According to r2SCAN, KNa2 (P63/mmc) has a bulk modulus of 6 GPa.
According to r2SCAN+rVV10, harmonic, Sc2SbTe (P6_3/mmc) has a root-mean-square displacement of Te along one axis at 298 K by r2SCAN with dispersion forces of 0.0841 Å.
At the r2SCAN, from the optical spectrum level, W3Nb5 (P4/mmm) shows a plasma energy of the free electrons of 7.19 eV.
According to anisotropic Eliashberg theory in r2SCAN, Sc2RhIn (Fm-3m) (spin-orbit: if heavy) has a superconducting temperature by anisotropic Eliashberg theory in r2SCAN, with any correction for spin-orbit coupling of 2.8 K.
According to Boltzmann equation in r2SCAN+rVV10, with Zn's mass set to 12, orthorhombic zinc silicon nitride (temperature: 300, grain: 20, mass of: Zn, mass: 12.0) has a mean lattice thermal conductivity in grains of 20 nm at 300 K by the Boltzmann equation in r2SCAN, with one element's mass changed of 17.11 W/(m K).
According to r2SCAN, the Pd2MnAs (3 3 1) surface (Fm-3m) has a work function of 4.67 eV.
At the r2SCAN level, the (001) surface of Cu2MgSnS4 (I-42m) shows an ionization potential of 5.13 eV.
According to r2SCAN, Na4SnO4 (P-1) has a shear modulus of 27 GPa and a Young's modulus of 68 GPa.
According to r2SCAN, the (10-12) surface of LuHgIn (P63mc) has a surface energy of 1.03 J/m².
According to r2SCAN with the coupling to phonons, Cd3Li8 (R-3m) has a Sommerfeld coefficient γ in r2SCAN, with any correction for spin-orbit coupling of 17.57 mJ/(mol K²).
At the an optimally tuned hybrid (PBE-based) level, monoclinic zinc tungstate shows a tuned share of exact exchange at short range of 22.3 % and a spread of the Wannier function that it's tuned on of 1.08 Å².
According to r2SCAN, SrFeSbO6 (P312) has a bulk modulus of 107 GPa.
According to r2SCAN, the bismuth antimonate (0 0 1) surface (P-1) has a surface energy of 0.61 J/m².
According to the Bethe-Salpeter equation (on r2SCAN's bands, from HSE06's gap), ScAgO2 (P6_3/mmc) (gap: HSE06) has a photon energy of the first bright exciton (counted from HSE06's gap) of 4.07 eV.
At the Boltzmann equation in r2SCAN, with Mg's mass set to 157.2 level, MgGd3O (Pm-3m) (temperature: 300, mass of: Mg, mass: 157.2) (remark: without scattering by electrons or spins; metallic, and in good metals electrons carry most of the heat; the lattice part leaves out scattering by electrons, so may be too high) shows a mean lattice thermal conductivity at 300 K by the Boltzmann equation in r2SCAN, with one element's mass changed of 4.28 W/(m K), a lattice thermal conductivity in its best direction at 300 K by the Boltzmann equation in r2SCAN, with one element's mass changed of 4.28 W/(m K), a lattice thermal conductivity in its worst direction at 300 K by the Boltzmann equation in r2SCAN, with one element's mass changed of 4.28 W/(m K), a ratio of the best direction's lattice thermal conductivity to the worst's at 300 K by the Boltzmann equation in r2SCAN, with one element's mass changed of 1.00, a mean lattice thermal conductivity with one isotope of each element at 300 K by the Boltzmann equation in r2SCAN, with one element's mass changed of 4.42 W/(m K) and a lattice thermal conductivity along a at 300 K by the Boltzmann equation in r2SCAN, with one element's mass changed of 4.28 W/(m K).
According to HSE06, barium antimonate (P-31m) has a calculated least direct gap of 4.94 eV.
According to r2SCAN, InNiZr (P-62m) has a volume of 17.7 Å³ per atom.
According to G₀W₀@PBEsol, Fe2Zn (P-3m1) has a lifetime of electrons at 2 eV by G0W0 from PBEsol of 4.5 fs, an inelastic mean free path of electrons at 2 eV by G0W0 from PBEsol of 1.7 nm, an inelastic mean free path of electrons at 5 eV by G0W0 from PBEsol of 1.3 nm, a lifetime of holes at 2 eV by G0W0 from PBEsol of 2.7 fs, an inelastic mean free path of holes at 2 eV by G0W0 from PBEsol of 0.6 nm and a ratio of majority to minority electrons' paths at 2 eV by G0W0 from PBEsol of 9.7.
At the r2SCAN level, γ-MoBi2O6 shows a volume of 13.9 Å³ per atom. In experiments on it, the volume is 13.64 Å³/atom (diffraction).
At the PBEsol level, Zr3Ni4As4 (Pm) shows a net magnetic moment of 0.00 μB per atom.
According to r2SCAN, AlZr2Ge (Amm2) has a net magnetic moment of 0.00 μB per atom.
According to ensemble Monte Carlo (on r2SCAN's valleys corrected by HSE06), Zn2GeS4 (I-42m) (bands: hse06, direction: fastest, kelvin: 300, field: 100, length: 50) has a maximum drift velocity of electrons of 1.11 10⁷ cm/s, a field at which electrons reach 90% of their maximum velocity of 61 kV/cm, a field at the electrons' peak velocity of 88 kV/cm, a fall of the electrons' velocity between the field of its maximum and twice that field of 25 %, a drift velocity of electrons at 100 kV/cm of 1.10 10⁷ cm/s and a mean energy of electrons at 100 kV/cm of 0.149 eV.
At the HSE06 with spin-orbit coupling where it matters, at 300 K level, altaite (lead telluride) (carriers: holes) shows a density-of-states mass of the holes in HSE06 of 0.19 mₑ.
At the r2SCAN level, half-Heusler FeTaSb shows a net magnetic moment of 0.00 μB per atom.